Crystal; Symmetry; Case; Theory; Remark; Result; expt.
RbMgAgTe2; -; (100) surface slab, about 9 Å thick; DFT (r2SCAN); -; theoretical direct gap Eg,dir 1.860 eV; -
TeO3; R-3c; Zr substituting for Te, 1 in 8; PET-OMat-S (machine-learned potential); -; ΔE_sub -4.6 eV; -
Ba2Ir2BGe2; C2/m; (010) surface, 10.7 Å film; hybrid DFT (HSE06); doubtful: it includes the strain energy of another functional's geometry; surface formation energy 1.1 J/m²; -
ZrW4O12; I4/mmm; Mo_W, 1 in 8; DFT (r2SCAN); -; "a-axis lattice constant 7.625 angstrom; cell parameter along the c axis 7.316 angstrom; average distance from the impurity site to the 6 nearest atoms 1.960 angstrom; ΔV_atom/V_atom -0.061 %"; -
α-VIr; -; (100) surface, 8.6 Å film; hybrid DFT (HSE06); -; electron work function 4.7 eV; -
Hf2O; Pnnm; (001) surface, 7.9 Å film; TM; doubtful: it includes the strain energy of another functional's geometry; surface formation energy 2.3 J/m²; -
RuAl2; Fddd; (100) surface, 10.6 Å film; DFT (LDA); -; theoretical E_gap 0.0 eV; bulk RuAl2 (Fddd): band gap 0.3 eV (polycrystal, 95% dense, Arrhenius fit of resistivity above 500 K)
Ta4N5; I4/m; (100) surface, 13.6 Å film; DFT-PBEsol; -; surface formation energy 2.4 J/m²; -
Zn3PBrI2; Pm; Ge substituting for P, 1 in 4; MS0; doubtful: it includes the strain energy of another functional's geometry; ΔE_sub 2.2 eV; -
Sn4GeSi7; P1; Bi_Sn (site 2 of 4), 1 in 12; DFT (r2SCAN); -; "a-axis lattice constant 4.103 angstrom; unit-cell parameter b 8.332 angstrom; cell parameter along the c axis 9.245 angstrom; average distance from the impurity site to the 4 nearest atoms 2.822 angstrom; ΔV_atom/V_atom 0.735 %"; -
PdIn2; Fm-3m; (111) surface, 14.7 Å film; DFT (r2SCAN); -; surface formation energy 0.8 J/m²; -
YCuP; -; (11-20) surface slab, about 8 Å thick (on the ordered crystal's own axes), with Co for the outermost Cu; DFT-PBEsol; -; electron work function 3.8 eV; -
Pb3STeSe; C2/m; -; hybrid DFT (HSE06); doubtful: it includes the strain energy of another functional's geometry; ΔH_mix relative to Pb3STe2 (P-3m1) and Pb3SSe2 (P-3m1) 13.94 meV atom⁻¹; -
MgPdO3; R-3; -; hybrid DFT (HSE06); -; theoretical E_gap 3.4 eV; -
rock-salt ZnO; Fm-3m; Se_O, 1 in 27; r²SCAN+D4; -; ΔE_sub 4.5 eV; -
VW8Mo4; R-3m; -; DFT-PBEsol; -; K0 302 GPa; -
YPt6Ga; P4/mmm; neutral Pt vacancy (next to 2 Ga, 8 Pt and 2 Y), 32-atom cell, from the pure elements; DFT-PBEsol; -; defect formation enthalpy ΔHf 1.5 eV; -
Ti2CrRh; P4/mmm; (110) surface, 6.4 Å film; PET-OMat-S (machine-learned potential); -; surface formation energy 2.2 J/m²; -
Y6MnSn2; P-62m; (10-10) surface, 14.0 Å film; DFT-PBEsol; -; magnetic moment per atom 0.0 μ_B/atom; -
Au4Ag5InSn2; P3m1; Ga_Sn (site 1 of 2), 1 in 8; r²SCAN+SOC; -; electronic density of states near the Fermi level (within about 0.4 eV) 0.296 states/eV per atom; -
Ta11Nb; Cmmm; (010) surface, 20.9 Å film; DFT-PBEsol; -; electronic density of states near the Fermi level (within about 0.2 eV) 1.308 states/eV per atom; -
SnS2; R-3m; Mg substituting for Sn (site 1 of 2), 1 in 12; rVV10; -; "theoretical width of the largest electronic gap close to EF 0.535 eV; theoretical energy gap between occupied and unoccupied states 0.000 eV"; undoped SnS2 (berndtite, P-3m1): band gap 2.1 eV
Ta5V5Ge6; Amm2; Sn_Ge (site 2 of 4), 1 in 12; DFT (r2SCAN); -; electronic density of states near the Fermi level (within about 0.4 eV) 0.610 states/eV per atom; -
MnCr2O8; P-3; two-dimensional crystal, 2 layers; r²SCAN+rVV10; -; cleavage energy Ecl 0.3 J/m²; -